DFT results

Task: estimate the r2SCAN result for Zn2Si2SbAs3 [C2, #5].
Answer: volume 22.9 Å³/atom

When Cs2LiAl3F12 (R-3m) is measured, the volume is 13.71 Å³/atom (diffraction).
Task: estimate the r2SCAN result for Cs2LiAl3F12 [R-3m, #166].
Answer: volume 13.6 Å³/atom